Q: What does GGA-PBEsol give for SiO2 (silicon(IV) oxide) (space group Ima2) (-3.6% biaxial strain in the (001) plane, other dimensions held)?
A: The energy relative to the unstrained structure is 15.23 meV atom⁻¹ and the mean in-plane stress σ∥ (positive = tensile) is -3.272 GPa.

Q: What does GGA-PBE give for In3PAsSb (space group Cm)?
A: The ΔHf is -0.2 eV/atom.

Q: What does GGA-PBEsol give for Li9P2N (space group R-3m) (-3% biaxial strain in the (10-10) plane) (remark: without LO-TO splitting)?
A: The highest Γ-point phonon frequency is 747 cm^-1.

Q: What does MACE-MPA-0 (machine-learned potential) give for SnZrPb2O6 (space group P4mm)?
A: The volume per atom is 15 Å³ per atom.

Q: What does PET-OMat-S (machine-learned potential) give for Al7Cu3Ni2Ru2 (space group P4mm)?
A: The elastic stiffness constant C44 is 92.56 GPa.

Task: estimate the PW91 result for NbV2MoSe6 (space group R3) (remark: doubtful: it includes the strain energy of another functional's geometry).
Answer: ΔHf -0.6 eV/atom

Q: What does GGA-PBEsol give for AlInCu2O4 (space group P-6m2) (+2% uniaxial strain along [0001])?
A: The unit cell dimension a is 3.046 angstrom, the c-axis lattice parameter is 23.54 angstrom, the ρ is 5.844 g cm⁻³, the average nearest-neighbour interatomic distance is 1.915 angstrom, the smallest first-neighbour distance of copper is 1.860 angstrom and the longest center-to-vertex distance in the Cu coordination polyhedron is 1.871 angstrom.

Q: What does r2SCAN+SOC give for Ti2BiKO6 (space group Fm-3m) (on the lattice of KBiHf2O6) (remark: doubtful)?
A: The directionally averaged hole effective mass (harmonic mean) is 1.616 m0.

Task: estimate the GGA-PBEsol result for Sn2ZnNa6 (space group C2/m) (+3.6% biaxial strain in the (010) plane, other dimensions held).
Answer: computed energy gap 0.0 eV

Task: estimate the GGA-PBEsol result for WN2 (tungsten dinitride) (space group Fd-3m) (+3% uniaxial strain along [001]).
Answer: average electron effective mass 0.14 m0

Task: estimate the PET-OMat-S (machine-learned potential) result for PdPtCo2 (space group Cmmm).
Answer: Voigt–Reuss–Hill shear modulus 88.33 GPa, isotropic Young's modulus in the Voigt–Reuss–Hill (VRH) scheme 222.4 GPa, Poisson's ratio (Voigt–Reuss–Hill average) 0.259, longitudinal sound speed in the polycrystalline material 4.564 km/s, aggregate shear-wave velocity VS 2.604 km/s and Debye temperature from elastic constants 363.1 K

Task: estimate the GGA-PBEsol result for Mg2CdZn3O6 (space group Cm) (-2.25% uniaxial strain along [001], other dimensions held) (remark: doubtful).
Answer: mean high-frequency relative permittivity 4.447 and mean long-wavelength refractive index 2.109

Task: estimate the rVV10 result for WHfS4 (space group P-6m2).
Answer: ΔHf -1.1 eV/atom

Task: estimate the GGA-PBEsol result for Hf2SrBaO6 (space group P4/mmm).
Answer: volume per atom 14 Å³ per atom

Q: What does r2SCAN meta-GGA give for SnTiS2Se2 (space group P3m1)?
A: The directionally averaged hole effective mass (harmonic mean) is 0.202 m0.

Task: estimate the PET-OMat-S (machine-learned potential) result for TiTa2C3 (space group P-3m1).
Answer: ΔHf -0.8 eV/atom

Task: estimate the GGA-PBEsol result for Ti4CN3 (space group Pm-3m).
Answer: density of states within about 0.2 eV of the Fermi energy 0.361 states/eV per atom

Task: estimate the r2SCAN+D3(BJ) result for Rb2AgSbCl6 (space group Fm-3m).
Answer: directionally averaged hole effective mass (harmonic mean) 0.384 m0

Task: estimate the GW (G0W0@PBE) result for TiO2 (titanium(IV) oxide) (space group P3221).
Answer: computed direct band gap 5.702 eV
Experimentally, TiO2 (anatase, I41/amd) has a smallest direct gap of 3.5 eV.

Task: estimate the r2SCAN meta-GGA result for PbTiCa2O6 (space group Amm2).
Answer: volume per atom 14 Å³ per atom

Task: estimate the GGA-PBE result for ReTiS4 (space group P-6m2) (at 1 GPa).
Answer: computed energy gap 0.0 eV

Task: estimate the HSE06@PBE result for ordered Ge0.25Si0.75O2 (space group Pmmm) (+0.75% shear strain between [001] and [100]).
Answer: computed energy gap 6.0 eV

Task: estimate the optB88-vdW result for a free-standing 2D crystal of NbSe2 (niobium(IV) selenide).
Answer: electron work function 5.7 eV

Task: estimate the PBE+D3(BJ) result for MoWN2Cl2 (space group P-6m2) (at 5 GPa).
Answer: density of states within about 0.2 eV of the Fermi energy 0.678 states/eV per atom

Q: What does PET-OMAD-S (machine-learned potential) give for AlCu2Ag (space group R3m)?
A: The Voigt–Reuss–Hill shear modulus is 25.46 GPa, the isotropic Young's modulus in the Voigt–Reuss–Hill (VRH) scheme is 71.63 GPa, the elastic stiffness constant C11 is 209.7 GPa, the elastic stiffness constant C12 is 99.10 GPa, the elastic stiffness constant C13 is 75.92 GPa and the elastic stiffness constant C33 is 231.2 GPa.

Q: What does GGA-PBEsol give for ScAg (space group P4/nmm) (remark: without LO-TO splitting)?
A: The highest Γ-point phonon frequency is 210 cm^-1.

Task: estimate the PET-OMat-S (machine-learned potential) result for Sr2PbZr3O9 (space group P4/mmm) (at 4 GPa).
Answer: volume per atom 14 Å³ per atom

Q: What does SCAN give for SbVSe4 (space group P-6m2) (spins alternating (10-10) planes)?
A: The density of states within about 0.4 eV of the Fermi energy is 0.504 states/eV per atom and the largest local spin magnetic moment μ_spin is 0.871 Bohr magnetons.

Task: estimate the PET-OMat-S (machine-learned potential) result for WPBr (space group P-6m2) (remark: doubtful: it includes the strain energy of another functional's geometry).
Answer: ΔHf 0.3 eV/atom

Q: What does GGA-PBEsol give for ordered In0.5Al0.5P (space group P-4m2) (+2% biaxial strain in the (001) plane)?
A: The computed direct band gap is 1.295 eV.
Experimentally, In0.5Al0.5P (alloy, F-43m) has a smallest direct gap of 2.69 eV (film, 5 K).

Task: estimate the rVV10 result for ordered WS1.5Te0.5 (space group P3m1).
Answer: ΔHf -0.6 eV/atom

Q: What does EAM (force field) give for CuCoTi2 (space group P4/mmm) (+2% biaxial strain in the (100) plane, other dimensions held)?
A: The energy relative to the unstrained structure is 8.373 meV atom⁻¹ and the mean in-plane stress σ∥ (positive = tensile) is 4.437 GPa.